Simulation summary

Formula & Space group & System & Functional & Remark & Result & measured \\
\hline
AlCuPt6 & P4/mmm, #123 & - & EAM (force field) & - & lowest zone-center optical phonon frequency (negative if imaginary) 75.04 cm⁻¹ & - \\
NbP2Ta & Pmc2_1, #26 & - & DFT (PBEsol) & - & calculated density 8.963 g/cm³; average distance from each atom to its closest neighbor 2.521 angstrom & - \\
MnPtSe2 & P-3m1 & on the lattice of MnPtTe2 & DFT-LDA & - & D(E) averaged from about 0.4 eV below to about 0.4 eV above EF 0.754 states/eV per atom; maximum site-projected spin moment 3.745 μ_B & - \\
Ba3Hf2O9Ti & P4/mmm, #123 & - & r2SCAN meta-GGA & - & volume 14 Å^3/atom & - \\
HfO8Ti2W & Pmm2, #25 & -1.5% biaxial strain in the (001) plane & r2SCAN meta-GGA & - & D(E) averaged from about 0.4 eV below to about 0.4 eV above EF 0.128 states/eV per atom & - \\
CuAu-ordered AlAs2Ga & P-4m2, #115 & +1% biaxial strain in the (001) plane & SCAN & - & volume 23 Å^3/atom & - \\
Ge2SSe & Pmn2_1, #31 & -1.5% uniaxial strain along [100] & HSE06@PBE & - & calculated energy gap 1.3 eV & unstrained Ge2SSe (alloy, Pnma): band gap = 1.38 eV (polarised absorption and photoreflectance) \\
lutetium oxyiodide (LuOI) & P4/nmm, #129 & +1% biaxial strain in the (001) plane & PBE+D3(BJ) & without LO-TO splitting & highest phonon wavenumber at q = 0 (without LO–TO splitting) 520 cm⁻¹ & - \\
PbSc2Te4 & Pnma, #62 & - & r2SCAN meta-GGA & - & mh* (harmonic average over directions) 0.394 m₀ & - \\
AlBi2FeO6 & R-3, #148 & -2% biaxial strain in the (0001) plane & SevenNet-l3i5 (machine-learned potential) & - & strain-induced change in total energy 3.812 meV atom⁻¹; average in-plane stress (tensile positive) -2.568 GPa & - \\
beta-gallium(II) selenide & - & - & DFT-LDA & - & volume 23 Å^3/atom & volume = 24.24 Å³/atom (diffraction) \\
CoNiCu2 & Pmm2 & - & EAM (force field) & - & GH 63.22 GPa; VRH Young's modulus 163.6 GPa; Voigt-Reuss-Hill Poisson ratio ν_VRH 0.294; speed of sound (longitudinal, polycrystalline) 4.954 km s⁻¹; polycrystalline transverse sound velocity 2.675 km s⁻¹; Debye temperature (elastic) 393.8 K & - \\
Br3Cl3Cs2Pb2 & P4mm, #99 & - & DFT (PBEsol) & - & total-energy difference E − E(ordered P-4m2) -0.760 meV atom⁻¹ & - \\
hexagonal lanthanum(III) oxide & P-3m1, #164 & +2% uniaxial strain along [0001] & HSE06@PBE & - & calculated Eg^dir 5.912 eV & La2O3 (C-form, Ia-3): optical gap = 5.6 eV (film, onset of strong absorption, UV absorption edge) \\
Se5Te3W4 & P3m1, #156 & -1.5% uniaxial strain along [1-100] & PBE+D3(BJ) & - & volume 21 Å^3/atom & - \\
Co9FeMn2 & P4/mmm, #123 & - & r2SCAN+rVV10 & - & net magnetic moment μ 2.1 μB per atom & - \\
Ge3Ni5 & C2/c, #15 & - & DFT-LDA & - & volume 12 Å^3/atom & - \\
vanadium dioxide (VO2) & I4/m, #87 & - & DFT (PBE) & - & unit-cell parameter a 10.12 angstrom; unit-cell edge length c 2.846 angstrom; calculated density 3.782 g/cm³; average distance from each atom to its closest neighbor 1.847 angstrom; shortest O–neighbor distance in the first coordination shell 1.832 angstrom; maximum distance from O to its first-shell neighbors 2.102 angstrom & a = 8.476, c = 3.824 Å (VO2 (A_H)); VO2 (P21/c): density = 4.65 g/cm³ \\
1T-TiSe2 & P-3m1 & - & PBE+D3(BJ) & without LO-TO splitting & highest phonon wavenumber at q = 0 (without LO–TO splitting) 313 cm⁻¹ & - \\
calcium hydride (CaH2) & P4_2/mnm, #136 & - & HSEsol & - & calculated energy gap 3.7 eV & - \\
LaO6RbTi2 & P4/mmm, #123 & - & DFT (PBE) & doubtful & mh* (harmonic average over directions) 1.531 m₀ & - \\
AlB4Ta & Pmmm, #47 & - & LAK & - & E_form -0.3 eV atom⁻¹ & - \\
Au5Sn & R32 & - & r2SCAN meta-GGA & doubtful: the k-mesh, or the interpolation on it, may be too coarse & volume 18 Å^3/atom & volume = 17.88 Å³/atom (diffraction) \\
GeO4Si & Cmmm, #65 & - & GW (G0W0@PBE) & - & calculated energy gap 4.7 eV & - \\